crystal	space group	system	method	result	lab value
hexagonal MgCu2Si	P63/mmc	-	r2SCAN	net spin moment 0.0 Bohr magnetons per atom	-
Na2Sr2N	P-3m1	wavelength: 633, thickness: 10	r2SCAN+rVV10	lowest plasma energy E_p over electric-field directions 1.06 eV; photon-energy span of the optically clear window above the lowest-lying plasmon mode 0.00 eV; reflectivity R(λ = 633 nm) 55 %; localised surface plasmon Q factor (−ε_1/ε_2) for 633 nm light 1.19; L* value 75; a* 2	-
rhombohedral Na5Sn2	R-3m	-	r2SCAN	volume per atom 27 Å³ per atom	-
Fe3Pt2Ga	Cmmm	-	r2SCAN+rVV10	density ρ 12.98 g/cc; energy above the lowest-energy combination of other phases 41 meV atom⁻¹; crystal binding energy relative to isolated atoms 5.33 eV atom⁻¹; DOS(E_F) 0.60 per eV per atom	-
trigonal La2CF	P-3m1	-	r2SCAN	density ρ 5.75 g/cc; energy above the lowest-energy combination of other phases 24 meV atom⁻¹; crystal binding energy relative to isolated atoms 5.74 eV atom⁻¹; DOS(E_F) 0.42 per eV per atom	-
cubic LiPtGa2	Fm-3m	compare: mixture	RPBE against the same mixture	RPBE energy relative to the mixture of competing phases 13 meV atom⁻¹	-
CsHS	P4/nmm	-	LDA	TDDFT absorption depth at 30.4 nm 130.4 nm; TDDFT absorption depth at 58.4 nm 13.6 nm; 30.4 nm reflectivity calculated with time-dependent DFT 0.30 %; 58.4 nm reflectivity calculated with time-dependent DFT 8.6 %; 1/e absorption depth at 30.4 nm normalised to that at 58.4 nm 9.6	-
Se2S	C2	-	rev-vdW-DF2	volume per atom 25 Å³ per atom	-
Sc3SnB	Pm-3m	-	r2SCAN+rVV10	volume per atom 20 Å³ per atom	volume 19.10 Å³/atom (diffraction)
rhombohedral ordered Sn0.5Ge0.5Te	R3m	temperature: 600, bands: hse06, carriers: holes, doping: 19	r2SCAN's bands fitted to HSE06's (with spin-orbit coupling)	HSE06+SOC band gap of the bands used 0.40 eV	-
cubic YHg	Pm-3m	-	r2SCAN	density ρ 9.45 g/cc; energy above the lowest-energy combination of other phases -50 meV atom⁻¹; crystal binding energy relative to isolated atoms 2.88 eV atom⁻¹; DOS(E_F) 0.67 per eV per atom	-
NaGaS2	I4/mcm	-	r2SCAN	net spin moment 0.0 Bohr magnetons per atom	-